Mn2CoGe (F-43m): theory against experiment

Net moment. Calculations give 2.237 μB/atom with r2SCAN meta-GGA, 0.749 μB/atom with DFT-LDA, 2.003 μB/atom with MS-PBEl and 2.228 μB/atom with rSCAN. In the lab it is 0.7475 μB (saturation moment per atom, polycrystal, 5 K, SQUID).

Lattice constant a. Calculations give 5.951 Å with r2SCAN meta-GGA. In the lab it is 5.8 Å (polycrystal, powder XRD).